Calculated properties

## rhombohedral NaTaO<sub>3</sub> (sodium metatantalate) (R3c, #161)
MACE-MPA-0 (machine-learned potential) results
ΔH<sub>f</sub>: -2.81 eV per atom
observed: NaTaO3 (orthorhombic perovskite, Pnma): formation enthalpy = -1378 kJ/mol (powder, 298 K, oxide melt solution calorimetry with thermochemical cycle)

## monoclinic HgPb<sub>2</sub>Br<sub>4</sub> (C2/m, #12)
SOGGA results
remark: doubtful: it includes the strain energy of another functional's geometry
ΔH<sub>f</sub>: -0.79 eV per atom

## monoclinic Zn<sub>3</sub>Cd<sub>5</sub>S<sub>8</sub> (Pm, #6)
DFT (PBEsol) results
ΔH<sub>f</sub>: -0.68 eV per atom

## Y7In2Se3 (C2/m)
DFT (PBEsol) results
ΔH<sub>f</sub>: -1.01 eV per atom

## KNaEuNbO5 (P4/nmm)
r2SCAN meta-GGA results
remark: doubtful: it includes the strain energy of another functional's geometry
ΔH<sub>f</sub>: -2.82 eV per atom

## tetragonal TiNiCo<sub>2</sub>Al<sub>10</sub> (I4/mmm, #139)
r2SCAN meta-GGA results
ΔH<sub>f</sub>: -0.34 eV per atom

## tetragonal Hf<sub>4</sub>Ta<sub>4</sub>Te<sub>3</sub>Se (I4mm, #107)
rVV10 results
ΔH<sub>f</sub>: -0.46 eV per atom

## monoclinic In<sub>7</sub>GaAs<sub>6</sub>Sb<sub>2</sub> (Pm, #6)
PET-OMat-S (machine-learned potential) results
ΔH<sub>f</sub>: -0.20 eV per atom

## Zr4Ta2Si3C2 (C2)
AM05 results
remark: doubtful: it includes the strain energy of another functional's geometry
ΔH<sub>f</sub>: -0.41 eV per atom

## orthorhombic HfZr<sub>5</sub>Ga<sub>2</sub>O<sub>2</sub> (Amm2, #38)
SOGGA results
ΔH<sub>f</sub>: -1.46 eV per atom

## ZrVMoGe2 (Pmc21)
HSE06 hybrid DFT results
ΔH<sub>f</sub>: -0.42 eV per atom

## orthorhombic Sr<sub>2</sub>HfS<sub>4</sub> (Pbam, #55)
r²SCAN+SOC results
remark: doubtful: it includes the strain energy of another functional's geometry
ΔH<sub>f</sub>: -2.20 eV per atom

## monoclinic Ta<sub>2</sub>V<sub>2</sub>C<sub>3</sub> (C2/m, #12)
r2SCAN meta-GGA results
ΔH<sub>f</sub>: -0.73 eV per atom

## Sc2BiSbO8 (Cmmm)
DFT (PBEsol) results
ΔH<sub>f</sub>: -2.21 eV per atom

## TaI3Br (C2/m)
DFT-LDA results
remark: doubtful: it includes the strain energy of another functional's geometry
ΔH<sub>f</sub>: -0.91 eV per atom

## Hf2TiN2O3 (Amm2)
MACE-MPA-0+D3(BJ) (machine-learned potential) results
ΔH<sub>f</sub>: -2.77 eV per atom